Simulation summary

1. AuY in Cmcm: r²SCAN volume 23.8 A^3/atom [lab value: AuY (Pm-3m): volume = 22.54 Å³/atom (diffraction)]
2. BeSiO3 in Aem2: r²SCAN volume 10.5 A^3/atom
3. NaHf6O2C3N6F15 in P-6m2: r²SCAN volume 16.1 A^3/atom
4. HfTaN in P3m1: PBEsol volume 14.1 A^3/atom
5. WTa4HfN6 in P3: r²SCAN volume 11.4 A^3/atom
6. BeZnTe2 in Pna21: r²SCAN volume 25.4 A^3/atom
7. ThNd8 in I4/mmm: r²SCAN+rVV10 volume 34.4 A^3/atom
8. CrVO4 in P2/c: r²SCAN+U volume 9.6 A^3/atom [lab value: CrVO4 (Cmcm): volume = 11.38 Å³/atom (diffraction)]
9. LaNb2O6 in Pmma: r²SCAN volume 13.9 A^3/atom
10. Hf3Ge in P42/n: r²SCAN volume 20.2 A^3/atom
11. Gd2Si2O7 (gadolinium pyrosilicate) in P21/c: r²SCAN volume 11.9 A^3/atom [lab value: Gd2Si2O7 (P-1): volume = 12.29 Å³/atom (diffraction)]
12. ScLiP2S6 in P-31c: HSE06+D3 volume 19.6 A^3/atom
13. LiGeS2 in R-3m: r²SCAN volume 17.0 A^3/atom
14. Li5Sc4NbRh4CdSn5 in I-4: r²SCANh volume 17.2 A^3/atom
15. Ti2Ba2KH3O4 in I4/mmm: r²SCAN volume 14.7 A^3/atom
16. W3Ta2Ge2Si8 in I4/mmm: r²SCAN+rVV10 volume 14.1 A^3/atom